Computed values

Cd₆S₅Se (P31m) by EV93 => electron effective mass 0.18 m_0
Fe₅PtPdNi (Imma) by r²SCAN (remark: doubtful: it includes the strain energy of another functional's geometry) => total energy with respect to the Amm2-ordered phase -0.806 meV/atom
Sn₄CSi₃ (Amm2) by revTPSS => electronic DOS in a window of about ±0.2 eV centered on the Fermi energy 0.105 states/eV per atom
Hf5C4N (R-3m) by r²SCAN => electronic DOS in a window of about ±0.2 eV centered on the Fermi energy 0.137 states/eV per atom, G_VRH 200.5 GPa, Hill-averaged Young's modulus 474.7 GPa, second-order elastic constant C11 520.7 GPa, second-order elastic constant C12 114.8 GPa, second-order elastic constant C13 118.6 GPa
Mn₂SiSe₄ (I4̄2m) by r²SCAN (remark: doubtful: it relaxed to a cell whose proportions differ from the given one's by over 8%) => formation energy per atom -0.76 eV atom⁻¹
M-diniobium pentoxide by PET-OMat-S (machine-learned potential) => V/N 14.9 Å^3/atom [experiment: volume 14.29 Å³/atom (diffraction)]
Pb₂Sn₂MgS₅ (R3m), at p = 4 GPa by r²SCAN => ΔV/V_0 -5.649 %
Hf2Si (I4/mcm) by SevenNet-0 (machine-learned potential) => bulk elastic modulus 147 GPa